Computed values

compound & space group & lab value & method & result \\
\hline
TaMoN2 & P-6m2 & - & r2SCAN meta-GGA & density 12.11 g/cm^3; ΔE vs. competing phases 131 meV/atom; E_coh 6.61 eV/atom; N(EF) 0.46 per eV per atom \\
zircon-type ZrSiO4 & - & volume = 10.93 Å³/atom (diffraction) & r2SCAN meta-GGA & volume per atom 10.9 Å³ per atom \\